[DFT-PBEsol] MgCu2SnSe4 (C2/m), (100) surface, 6.3 Å film (remark: doubtful: it includes the strain energy of another functional's geometry): surface energy per unit area = 0.37 J/m^2
[DFT-PBE] rutile GeO2 (P42/mnm): ΔHf = -1.61 eV per atom [measured: formation enthalpy -580.1 kJ/mol (298.15 K)]
[PET-OMAD-S (machine-learned potential)] (100) Al5AsP4 surface (Imm2), 7.8 Å thick: surface energy per unit area = 0.96 J/m^2
[MS2] SnGeO4 (I41/a), (001) surface, 5.4 Å film: calculated Eg (direct) = 1.857 eV
[PET-OMAD-S (machine-learned potential)] Al3GaN4 (P3m1): atomic volume = 10.7 A^3/atom
[rev-vdW-DF2] SSeTa (P63mc), V(S)× center, 24-atom supercell, elemental reference states (remark: doubtful: it includes the strain energy of another functional's geometry): formation energy E_f = 3.29 eV
[rSCAN] HfN3TiZr (P3m1), C(N) center (next to 3 Hf and 3 Zr), 1 of 12 replaced (remark: doubtful: it includes the strain energy of another functional's geometry): substitution energy = 1.55 eV
[DFT-PBE] CoNi2Si6 (Immm), Ni(i)× center, periodic cell with 36 atoms: D(E) averaged from about 0.4 eV below to about 0.4 eV above EF = 0.204 states/eV per atom
[DFT-PBE] (110) AlN surface (F-43m), 7.8 Å thick: electron affinity (EA) = 3.18 eV [measured: AlN (P63mc): electron affinity 1.9 eV]
[DFT-PBE] (001) Cu2Ru surface (I4/mmm), 17.5 Å thick: D(E) averaged from about 0.2 eV below to about 0.2 eV above EF = 0.932 states/eV per atom
[HSE06@PBE] baddeleyite (O2Zr), (010) slab, 5.2 Å thick: calculated Eg (direct) = 3.696 eV [measured: bulk O2Zr (monoclinic, P21/c): smallest direct gap 5.3 eV (electron energy loss spectroscopy)]
[DFT-PBEsol] Cd4SSeTe2 (Pmm2): CBM effective mass = 0.05 m₀
[DFT (LDA)] CoSi, (110) thin film, approx. thickness 10 Å, Ni instead of the outermost Co: D(E) averaged from about 0.2 eV below to about 0.2 eV above EF = 0.779 states/eV per atom, spin polarisation near the Fermi level = -9.31 %, largest local spin magnetic moment μ_spin = 0.126 μ_B
[MACE-MPA-0 (machine-learned potential)] (001) rock-salt PbS surface, 17.5 Å thick: surface energy per unit area = 0.16 J/m^2
[DFT-PBEsol] (11-20) Li2Pt surface (P6/mmm), 10.4 Å thick: mean nearest-neighbour distance = 2.460 angstrom, z_max − z_min of the slab's atomic positions = 8.449 angstrom, shortest interatomic distance = 2.342 angstrom
[HSE06+D4] (110) CaISbSr surface (P4/mmm), 16.5 Å thick: electron affinity (EA) = 2.96 eV